DFT results

[PET-OMAD-S (machine-learned potential)] trigonal ordered Cd0.5Hg0.5Te in P3m1, No. 156, -0.5% [11-20] uniaxial strain: energy relative to the unstrained cell = 0.093 meV/atom, uniaxial stress, positive in tension = -0.171 GPa
[DFT-LDA] hexagonal MoReS4 in P-6m2, No. 187: density of states within about 0.2 eV of the Fermi level = 0.518 states/eV per atom
[GGA-PBEsol] Ni4MgPb in P-6m2, at 10 GPa: density of states within about 0.2 eV of the Fermi level = 0.629 states/eV per atom
[MACE-MPA-0 (machine-learned potential)] cinnabar-type CdTe in P3121: elastic Debye temperature = 173.5 K; vs measured: CdTe (F-43m): Debye temperature 162 K
[PET-OMat-S (machine-learned potential)] orthorhombic CuNi in Cmmm, No. 65: volume = 11.2 Å³/atom
[r2SCAN meta-GGA] orthorhombic Se5VW in Pmn21, No. 31, at 2.5 GPa: net magnetic moment = 0.14 μB/atom
[PET-OMAD-S (machine-learned potential)] hexagonal Hf3N8Si3 in P-6, No. 174: volume = 13.4 Å³/atom
[HSE06@PBE] cubic Mg3P2 (magnesium phosphide) in Pn-3m, No. 224, (111)-plane biaxial strain: -1.5%: computed band gap = 1.69 eV; vs measured: unstrained Mg3P2 (Ia-3): band gap 1.6 eV (approximate value)
[GGA-PBEsol] MnFePdCo in P4mm: net magnetic moment = 2.11 μB/atom
[r2SCAN meta-GGA] orthorhombic Cr3Ga2W3 in Pmm2, No. 25: density of states within about 0.2 eV of the Fermi level = 0.605 states/eV per atom
[optB88-vdW] L12 MnPt3 in Pm-3m, No. 221, magnetic moments reversed on every other (001) plane: volume = 15.2 Å³/atom; vs measured: MnPt3 (Pm-3m): volume 14.83 Å³/atom (diffraction)
[r2SCAN meta-GGA] rhombohedral ordered In0.25Ga0.75BO3 in R32, No. 155: volume = 9.5 Å³/atom
[PET-OMat-S (machine-learned potential)] tetragonal Al5IrRh4 in P4/m, No. 83: shear modulus (Hill average) = 94.31 GPa, Young's modulus (Hill average) = 243.9 GPa, elastic constant C11 = 318.4 GPa, elastic constant C12 = 123.7 GPa, elastic constant C13 = 146.1 GPa, elastic constant C33 = 300.0 GPa
[GGA-PBEsol] tetragonal Pb4Se5Zn in I-4m2, No. 119: volume = 34.6 Å³/atom
[GGA-PBEsol] SiP (silicon phosphide), 2D form: electron affinity = 4.00 eV
[r2SCAN meta-GGA] lisitsynite (BKO6Si2), -1.5% [001] uniaxial strain: mean electron effective mass = 0.52 m_e
[GW (G0W0 from PBE)] tetragonal ordered BaZr0.5Ti0.5O3 in P4mm, No. 99, initialized in the P4mm phase: computed band gap = 3.92 eV; vs measured: BaZr0.5Ti0.5O3 (alloy, Pm-3m): band gap 3.3 eV (diffuse reflectance)
[GGA-PBEsol] orthorhombic BaO6PbTi2 in Amm2, No. 38, (001)-plane biaxial strain: +0.75%: volume = 12.7 Å³/atom
[CHGNet 0.3.0 (machine-learned potential)] tetragonal CdS2SeZn2 in I-4m2, No. 119, +2% [100] uniaxial strain: volume = 23.5 Å³/atom
[PET-OMat-S (machine-learned potential)] hexagonal ordered CoPtSi0.5Ge0.5 in P-6m2, No. 187: elastic constant C11 = 187.2 GPa, elastic constant C12 = 320.0 GPa, elastic constant C13 = 112.0 GPa, elastic constant C33 = 279.5 GPa, elastic constant C44 = 37.10 GPa
[GGA-PBEsol] rhombohedral HgP2Rb4 in R-3m, No. 166: lowest optical phonon at the zone centre (negative if imaginary) = 39.34 cm⁻¹
[GGA-PBEsol] trigonal Al2B2N3Sb in P3m1, No. 156, at 10 GPa: lattice constant a = 3.050 Å, lattice constant c = 10.41 Å, density = 4.739 g/cm³, mean distance to the nearest neighbour = 1.713 Å, shortest distance from Al to its first shell of neighbours = 1.858 Å, longest distance from Al to its first shell of neighbours = 1.870 Å
[PET-OMAD-S+D3(BJ) (machine-learned potential)] trigonal ordered Sn0.75Si0.25SSe in P-3m1, No. 164: shear modulus (Hill average) = 24.51 GPa, Young's modulus (Hill average) = 62.11 GPa, elastic constant C11 = 120.2 GPa, elastic constant C12 = 41.02 GPa, elastic constant C13 = 24.64 GPa, elastic constant C33 = 41.49 GPa
[WC] tetragonal AgSeTe2 in I4/mmm, No. 139, -1.5% [001] uniaxial strain (remark: doubtful): density of states within about 0.2 eV of the Fermi level = 0.538 states/eV per atom, energy relative to the unstrained cell = 1.419 meV/atom